InBiS2 (space group C2/m) by DFT-HSE06 → formation energy -0.46 eV/atom
orthorhombic BaMg2InGa (space group Fmm2) by DFT-r2SCAN → density of states within about 0.4 eV of the Fermi level 0.516 states/eV per atom
hexagonal Sc3Cu2Zn3 (space group P-62m) by DFT-PBEsol → lowest optical phonon at the zone centre (negative if imaginary) 90.95 cm⁻¹
monoclinic W3Ni2 (space group C2/m) by DFT-PBEsol → theoretical band gap 0.00 eV
tetragonal SrSiAs2 (space group I-42d) by PET-MAD-S 1.6+D3(BJ) (machine-learned potential) → formation energy -0.78 eV/atom
tetragonal BaCdAgGe2 (space group I-4m2) by DFT-PBEsol → volume 23.0 Å³/atom
BiTaO4 (space group I41/a) by GAM → formation energy -1.95 eV/atom
orthorhombic CuGa2AsSeS (space group C2221) by PET-MAD-S 1.6 (machine-learned potential) → shear modulus (Hill average) 34.12 GPa, Young's modulus (Hill average) 87.49 GPa, highest zone-centre vibration of the computed cell 316.0 cm⁻¹, energy of mixing from CuGa2AsSe2 and CuGa2AsS2 in the I-4m2 structure -0.587 meV/atom, Poisson's ratio (Hill average) 0.282, longitudinal speed of sound in a polycrystal 4.697 km/s
trigonal ordered RbLaS0.5Se1.5 (space group P3m1) by GW (G0W0@r2SCAN) → theoretical smallest direct gap 3.971 eV
WF5 (space group C2/c) by optB88-vdW → volume 12.7 Å³/atom
Ba2Pt3 (space group P-3m1) by DFT-PBEsol → formation energy -0.54 eV/atom
MgSiSb2 (space group I-42d) by DFT-HSE06 → formation energy -0.12 eV/atom
monoclinic HfMnAu4 (space group C2/m) by SevenNet-l3i5 (machine-learned potential) → lowest optical phonon at the zone centre (negative if imaginary) 52.91 cm⁻¹
trigonal TlGaAlP3 (space group P3m1), lattice parameters set to InGaAlP3 values by DFT-HSE06 → theoretical smallest direct gap 1.449 eV
orthorhombic Sr2MgBi2 (space group Cmc21) by r2SCAN0 → volume 35.6 Å³/atom
chalcopyrite AgGaS2, +0.75% [001] uniaxial strain by DFT-PBEsol (remark: doubtful) → mean electronic relative permittivity 7.617, long-wavelength refractive index (mean over directions) 2.760; vs observed: unstrained AgGaS2 (I-42d): electronic permittivity = 5.7 (optical reflectivity); unstrained AgGaS2 (chalcopyrite, I-42d): refractive index = 2.32
tetragonal La5Ag (space group P4/mmm), +3% equibiaxial strain in (110) by PET-OMat-S (machine-learned potential) → energy relative to the unstrained cell 8.214 meV/atom, mean in-plane stress, positive in tension 1.237 GPa
CuGeAsSe (space group R3m) by PET-MAD-S 1.6 (machine-learned potential) (remark: without LO-TO splitting) → highest zone-center phonon frequency 284 cm-1
hexagonal RbAlSi (space group P-6m2) by DFT-PBEsol → hole mass (harmonic mean over directions) 0.255 m_e, shear modulus (Hill average) 22.58 GPa, Young's modulus (Hill average) 55.30 GPa, elastic constant C11 102.8 GPa, elastic constant C12 32.81 GPa
tetragonal CsCoO2 (space group P4/nmm) by PBEsol+DMFT (remark: not the ground state) → theoretical band gap 2.56 eV
orthorhombic Sc2Ni2Si (space group Immm) by DFT (LDA) → density of states within about 0.2 eV of the Fermi level 0.784 states/eV per atom
GaAlP2 (space group I-42d) by MS2 → volume 20.6 Å³/atom
monoclinic AgZnSO4F (space group C2/c) by BEEF-vdW (remark: doubtful) → hole mass (harmonic mean over directions) 6.530 m_e
rocksalt TiC (space group Fm-3m) by AM05 → density of states within about 0.2 eV of the Fermi level 0.149 states/eV per atom, Drude plasma energy (mean over directions) 3.579 eV, resistivity times mean free path, ρλ (mean over directions) 23.82 10⁻¹⁶ Ω m²
rhombohedral Ba2AgP (space group R-3m) by PET-MAD-S 1.6 (machine-learned potential) → lowest optical phonon at the zone centre (negative if imaginary) 57.20 cm⁻¹
BaSr2ZnTe4 (space group P2/m) by MACE-MPA-0 (machine-learned potential) → volume 37.0 Å³/atom
rhombohedral ordered Cd0.75Mg0.25S0.5Se0.5 (space group R3m) by DFT-r2SCAN (remark: without LO-TO splitting) → highest zone-center phonon frequency 360 cm-1
cubic ordered NaTa0.75Nb0.25O3 (space group Im-3m) by DFT-r2SCAN (remark: doubtful) → hole mass (harmonic mean over directions) 1.601 m_e
cubic KBaV2O6 (space group Fm-3m), lattice parameters set to KBaTa2O6 values by GAM → theoretical band gap 0.00 eV
rhombohedral SrLa2PbO6 (space group R-3), lattice parameters set to SrLa2SnO6 values by DFT-r2SCAN (remark: without LO-TO splitting) → highest zone-center phonon frequency 612 cm-1
orthorhombic CdBe2STe2 (space group C222) by DFT-PBEsol → formation energy -0.24 eV/atom
Fe2CuPt (space group P4/mmm) by DFT-PBEsol → theoretical band gap 0.00 eV